Computed values

Q: What does r2SCAN+rVV10 give for InGaS2 (I4/mcm)?
A: The volume per atom is 22.5 Å³/atom.

Task: estimate the hybrid DFT (HSE06) result for Sn$_2$PbGe$_3$Te$_6$ (P1).
Answer: volume per atom 30.8 Å³/atom

Task: estimate the DFT (r2SCAN) result for BaZnO$_2$ (Cmcm).
Answer: volume per atom 15.5 Å³/atom
Measurements on BaZnO2 (P3121) find a volume of 16.84 Å³/atom (diffraction).

Task: estimate the HSE12s result for Mo$_3$In (P4/mmm).
Answer: volume per atom 16.8 Å³/atom